formula  symmetry  case  method  remark  result  measured
tetragonal BaLa$_{2}$S$_{2}$F$_{4}$  I4/mmm  -  r²SCAN with the gap of HSE06, with independent particles  -  film extinction coefficient at 193 nm 0.88; film refractive index at 193 nm 2.41  -
tetragonal CsAgF$_{2}$  P4/mmm  -  r²SCAN  -  magnetization M 0.00 Bohr magnetons per atom  -
tetragonal Ta$_{3}$B$_{2}$  P4/mbm  -  r²SCAN  -  shear modulus μ 200 GPa; E 482 GPa  -
triclinic Ca$_{4}$LaBiTa$_{2}$O$_{12}$  P1  (011) facet  r²SCAN  perhaps lowered by a distortion  E$_{surf}$ 1.17 J m⁻²  -
rutile-type ZrO2  P42/mnm  -  r²SCAN+rVV10  -  atomic volume 12.8 Å3/atom  ZrO2 (P21/c): volume = 11.74 Å³/atom (diffraction)
hexagonal Ho$_{3}$Zr$_{2}$Al$_{4}$  P6$_{3}$/mcm  -  r²SCAN, from the optical spectrum  -  free-carrier plasma frequency ω$_{p}$ 1.98 eV  -
orthorhombic MgAl$_{2}$SiN$_{4}$  Pnma  -  DD-r²SCANH  -  calculated electronic band gap 6.53 eV  -
rhombohedral ordered GeSe$_{0.75}$S$_{0.25}$  R3m  temperature: 600, bands: hse06, carriers: holes, doping: 19  AMSET without the carriers' screening of phonons (r²SCAN's bands fitted to HSE06's, with spin-orbit coupling)  -  hole mobility at 600 K (AMSET) 35 cm² V⁻¹ s⁻¹; AMSET hole mobility along the second-best axis at 600 K 46 cm² V⁻¹ s⁻¹; POP share of the total hole scattering rate at 600 K (pure crystal) 82 %; inverse hole lifetime due to polar phonons in the impurity-free crystal at 600 K 66.2 per ps; AMSET carrier mobility at a p-type doping level of 10¹⁹ cm⁻³ and T = 600 K 31 cm² V⁻¹ s⁻¹; σ (p = 10¹⁹ cm⁻³, 600 K, AMSET) 102 S/cm  -
hexagonal Ti$_{6}$Ru$_{6}$AsP$_{5}$  P$\bar{6}$2m  -  r²SCAN  -  shear modulus μ 105 GPa; E 273 GPa  -
tetragonal CaTi$_{3}$In$_{2}$  P4/mmm  -  r²SCAN  -  calculated density 5.36 g/cc; E$_{coh}$ 3.74 eV atom⁻¹; DOS at E$_{F}$ 0.757 per eV per atom  -
cubic Ti$_{3}$PtN  Pm$\bar{3}$m  -  r²SCAN  -  calculated electronic band gap 0.00 eV  -
tetragonal Li$_{3}$SnGe$_{2}$  I4$_{1}$/a  (100) facet  r²SCAN+rVV10  -  E$_{surf}$ 0.57 J m⁻²  -